First-principles data

In the lab, WC (P-6m2) shows a formation enthalpy of -40.16 kJ/mol (powder, 298.15 K, combustion calorimetry). According to rSCAN, hexagonal WC in P-6m2 has an E_form of -0.2 eV/atom.

According to PBEsol, Sn3Si5 in Amm2 has an E_form of 0.1 eV/atom.

According to PBE+U, Fe6WO12 in P1 has an E_form of -1.8 eV/atom.

According to PET-OMat-S (machine-learned potential), Mn6ZnGeC2 in P4/mmm has an E_form of -0.1 eV/atom.

According to PET-OMat-S (machine-learned potential), tetragonal Ta2MgPbN4 in I-4m2 has an E_form of -0.3 eV/atom.

At the PBEsol level, La3ScIn4 in I4mm shows an E_form of -0.5 eV/atom.

At the WC level, Ba4PbHf5O15 in P4/mmm (remark: doubtful: it includes the strain energy of another functional's geometry) shows an E_form of -3.2 eV/atom.

According to PBEsol, In3GaP2As2 in Pmm2 has an E_form of -0.2 eV/atom.